Compound; Space group; Case; Theory; Remark; Result; expt.
Zn₄NiY; No. 187; -; r²SCAN; -; volume 16 Å³/atom; -
K2SnHfSe4; P2/m; +1.12% shear strain between [100] and [010]; HSE06; -; calculated band gap 0.6 eV; -
Zn2SeS; P-4m2; 4 + 4 superlattice; DD-r2SCANH; -; calculated band gap 3.2 eV; -
Y₂LaK₃Te₆; No. 12; -; PET-OMAD-S (machine-learned potential); -; "transverse speed of sound in a polycrystal 1.790 km/s; elastic Debye temperature 180.6 K"; -
CoFe₂; No. 164; -; HSE12; -; calculated band gap 0.0 eV; -
YSc₂N₃; No. 59; -; r²SCAN; -; bulk modulus 194 GPa; -
Na₂CsAs; No. 225; -; PBEsol; doubtful; static dielectric constant 34; -
CuO (cupric oxide); No. 131; -2.4% [100] uniaxial strain; HSE06; -; lowest optical phonon at the zone centre (negative if imaginary) 167.7 cm⁻¹; -
RuO₂ (ruthenium dioxide); No. 136; -2.25% equibiaxial strain in (001); HSE06; without LO-TO splitting; highest zone-center phonon frequency 782 cm-1; unstrained RuO2 (rutile, P42/mnm): highest zone-centre phonon = 716 cm⁻¹ (single crystal, B2g, highest of Raman-active modes only, Raman scattering)
In2PbCl2Br2; C2/m; -; M08-HX; -; calculated smallest direct gap 4.337 eV; -
AlZnZr₂; No. 123; -; optB86b-vdW; doubtful: it includes the strain energy of another functional's geometry; formation energy -0.4 eV/atom; -
Sn₃MgSr; No. 119; -; r²SCAN; -; "density 5.214 g/cm³; mean distance to the nearest neighbour 3.149 Å; lattice constant a 4.624 Å; lattice constant c 13.95 Å; mean distance from the Sn site to its first shell of neighbours 3.035 Å"; -
TiGeO₄; No. 119; (110)-plane biaxial strain: -3.6%, cell clamped out of plane; rigid-ion Morse (force field); without LO-TO splitting; highest zone-center phonon frequency 917 cm-1; -
Ga₂Si₂O₇; No. 12; same cell size and shape as In₂Si₂O₇; HSE06; -; calculated band gap 3.9 eV; -
Ba3In2O6; I4/mmm; +2% uniaxial strain along [110], other dimensions held; HSE06; -; calculated band gap 2.0 eV; unstrained Ba3In2O6 (tetragonal, I4/mmm): band gap = 2.8 eV (powder)
ZnSiSe₃; No. 148; -; TASK; -; hole mass (harmonic mean over directions) 0.400 m_e; -
Au₅Pt; No. 12; under an applied pressure of 12 GPa; WC; -; density of states within about 0.2 eV of the Fermi level 0.337 states/eV per atom; -
ordered Cd₀.₂Hg₀.₈Se₀.₄Te₀.₆; No. 160; -; MACE-MPA-0 (machine-learned potential); -; "shear modulus (Hill average) 13.48 GPa; Young's modulus (Hill average) 36.06 GPa; elastic constant C11 60.57 GPa; elastic constant C12 28.51 GPa; elastic constant C13 22.96 GPa; elastic constant C33 63.35 GPa"; -
ZnGa4As4S; R3m; -; SCAN0; -; calculated smallest direct gap 2.237 eV; -
AlFeCr₂; No. 47; +2.4% equibiaxial strain in (001); BLYP; doubtful; volume 13 Å³/atom; -
RbBrF₆ (rubidium hexafluorobromate); No. 166; -1.5% equibiaxial strain in (101̄0); HSE06; without LO-TO splitting; highest zone-center phonon frequency 596 cm-1; unstrained RbBrF6 (R-3): highest zone-centre phonon = 564 cm⁻¹ (powder, Raman spectroscopy at room temperature)
ZnBeS₂; No. 115; -; r²SCAN; -; volume 17 Å³/atom; -
AlPtSr₂; No. 160; -; HISS; -; "elastic constant C13 12.00 GPa; elastic constant C33 28.57 GPa; elastic constant C44 4.07 GPa; Poisson's ratio (Hill average) 0.389; longitudinal speed of sound in a polycrystal 2.615 km/s; transverse speed of sound in a polycrystal 1.113 km/s"; -
AgAlSe₂ (silver aluminum selenide); No. 115; +1.5% equibiaxial strain in (001); r²SCAN; -; "energy relative to the unstrained cell 2.200 meV/atom; mean in-plane stress, positive in tension 0.965 GPa"; -
KAgCl₂ (potassium dichloroargentate); No. 166; -; HSE06; -; formation energy -1.3 eV/atom; -
Sn₂ZrS₄Se₂; No. 156; under an applied pressure of 2 GPa; rVV10; -; lowest optical phonon at the zone centre (negative if imaginary) 27.78 cm⁻¹; -
α-titanium; -; -; LDA+SOC; -; "density of states within about 0.2 eV of the Fermi level 1.220 states/eV per atom; mean Fermi velocity 2.423 10⁵ m/s"; -
In3AlAs3Sb; Pmm2; at 2 GPa; PBEsol; without LO-TO splitting; highest zone-center phonon frequency 345 cm-1; -
Fe₂SrF₆; No. 162; -; r²SCAN; -; volume 15 Å³/atom; -
Zn2OCl2; P-3m1; -; LDA; -; volume 15 Å³/atom; -
6H-SiC; P63mc; +0.5% biaxial strain in the (10-10) plane; r²SCAN; -; volume 10 Å³/atom; unstrained SiC (6-layer polytype, P63mc): volume = 10.36 Å³/atom (diffraction)
Co4N; Pm-3m; +1.5% biaxial strain in the (111) plane; SevenNet-0 (machine-learned potential); -; lowest optical phonon at the zone centre (negative if imaginary) 94.30 cm⁻¹; -